With SevenNet-l3i5 (machine-learned potential), we obtain for Sn6PbSi3 (Cm) (-1.5% uniaxial deformation along [100]) a cell volume per atom of 31 Å³/atom.

Calculations on PbCdSe2 (R-3m) (under 1 GPa pressure) with DFT (r2SCAN) yield a cell volume per atom of 26 Å³/atom.

With DFT (PBE), we obtain for L12 TaRh3 (Pm-3m) a cell volume per atom of 15 Å³/atom. Experimentally, TaRh3 (Pm-3m) has a volume of 14.38 Å³/atom (diffraction).

With DFT (PBE), we obtain for GeTiO4 (P-421m) a cell volume per atom of 10 Å³/atom.

Calculations on NiPd (R-3m) with DFT-LDA yield a cell volume per atom of 12 Å³/atom.

With PET-OMat-S (machine-learned potential), we obtain for PdAs2O6 (P-31m) a cell volume per atom of 11 Å³/atom.

Calculations on La2MnTiS6 (Fm-3m) with DFT (r2SCAN) (remark: doubtful) yield a cell volume per atom of 21 Å³/atom.

With DFT (PBE), we obtain for Ag3Cu2NiPb2 (Amm2) a cell volume per atom of 19 Å³/atom.